First-principles data

According to DFT (PBE), Cs2Pb2Cl3Br3 (P-4m2) has a volume of 40.5 Å³ per atom.
At the SevenNet-0 (machine-learned potential) level, cubic perovskite CsCdF3 (Pm-3m) (+3.6% shear strain between [001] and [110]) shows an energy relative to the unstrained cell of 1.550 meV/atom and a shear stress of 0.724 GPa.
According to DFT (PBEsol), RuCoSi2 (P21) has a volume of 11.8 Å³ per atom.
According to DFT (PBEsol), tetragonal Ti-W-Mo-Al compound Ti2WMoAl12 (P4/mmm, tetragonal) has a formation energy of -0.32 eV per atom.
According to DFT (LDA), a sheet of GeO has an ionization energy of 5.86 eV.
At the revPBE level, ScAlO3 (R3c) shows a hole mass (harmonic mean over directions) of 1.101 m_e.
According to DFT (r2SCAN), Sc3C2Br (P-3m1) (on the lattice of Sc3C2Cl) has a mean distance to the nearest neighbour of 2.352 Å and a mean distance from the Br site to its 6 nearest neighbours of 2.878 Å.
At the DFT (PBE) level, NaGeI3 (P21/m) (remark: doubtful) shows a hole mass (harmonic mean over directions) of 1.382 m_e.
At the DFT (PBE) level, Cd2MnS2Se (P3m1) (remark: not the ground state) shows an electron effective mass of 0.08 electron masses.
At the PET-MAD-S 1.6 (machine-learned potential) level, 21R-SiC (ε_biax = -0.8% in the (0001) plane) shows an energy relative to the unstrained cell of 2.276 meV/atom and a mean in-plane stress, positive in tension of -4.498 GPa.
At the DFT (LDA) level, Hf2IrAgSn2 (R3m) (-1.6% uniaxial strain along [1-100]) shows a hole mass (harmonic mean over directions) of 0.537 m_e, an energy relative to the unstrained cell of 2.999 meV/atom and a uniaxial stress, positive in tension of -2.868 GPa.
According to SevenNet-l3i5 (machine-learned potential), t-ZrO2 (ε_biax = +3.6% in the (001) plane) has a volume of 12.5 Å³ per atom. When unstrained ZrO2 (P42/nmc) is measured, the volume is 11.13 Å³/atom (diffraction).
At the DFT (PBE) level, SnS2 (P42/mnm) shows a lowest optical phonon at the zone centre (negative if imaginary) of -78.16 cm⁻¹.
At the DFT (PBE) level, alpha-B (R-3m) (+1.2% shear strain between [1-100] and [0001]) (remark: doubtful) shows an electron effective mass of 0.75 electron masses. Measurements on unstrained B (β-rhombohedral, R-3m) find an electron mass of 4.5 m_e.
According to SevenNet-l3i5 (machine-learned potential), TiO2 (P3221) has a volume of 20.2 Å³ per atom. As measured, TiO2 (P42/mnm) has a volume of 10.38 Å³/atom (diffraction).
At the DFT (PBE) level, monoclinic Ti-Ta-Ga-Al compound Ti4TaGa4Al (C2/m, monoclinic) shows a density of states within about 0.2 eV of the Fermi level of 0.668 states/eV per atom.